Simulation summary

With r2SCAN, we obtain for Mg2Zn2SeTe3 (Fmm2, orthorhombic) (-0.5% uniaxial strain along [100]) a volume per atom of 29.2 Å³/atom. With PBEsol, we obtain for Bi2O2Se (I4/mmm) a volume per atom of 18.2 Å³/atom. When Bi2O2Se (I4/mmm) is measured, the volume is 18.49 Å³/atom (diffraction). Calculations on IrPdGe (P4/nmm, tetragonal) with PW91 yield a volume per atom of 16.2 Å³/atom. With GFN1-xTB (tight binding), we obtain for AgCl (Pm-3m) a volume per atom of 19.0 Å³/atom. Experimentally, AgCl (Fm-3m) has a volume of 21.33 Å³/atom (diffraction). With PBEsol, we obtain for SnSb (P6/mmm) (at 3 GPa) a volume per atom of 26.1 Å³/atom. In experiments on SnSb (Fm-3m) at ambient pressure, the volume is 28.79 Å³/atom (diffraction). With PET-MAD-S 1.6+D3(BJ) (machine-learned potential), we obtain for CuAu-I ordered InGaAs2 a volume per atom of 25.2 Å³/atom. With PET-OMat-S (machine-learned potential), we obtain for MnPtTe2 (Pmma) (-1% uniaxial strain along [100]) a volume per atom of 22.0 Å³/atom. With PET-OMat-S (machine-learned potential), we obtain for Li2Sr6SbAsO12 (R-3, rhombohedral) (-1.6% biaxial strain in the (11-20) plane) a volume per atom of 13.7 Å³/atom. Calculations on Co2NiSi6 (Fmmm, orthorhombic) with PBE yield a volume per atom of 13.0 Å³/atom. With LDA, we obtain for Ga2AsBi (P-4m2, tetragonal) (at 2 GPa) a volume per atom of 21.2 Å³/atom. With PET-OMAD-S (machine-learned potential), we obtain for ScInAl2As4 (P4/mmm, tetragonal) a volume per atom of 19.9 Å³/atom. With PBEsol, we obtain for Zn2SnHfO6 (R3, rhombohedral) a volume per atom of 11.4 Å³/atom.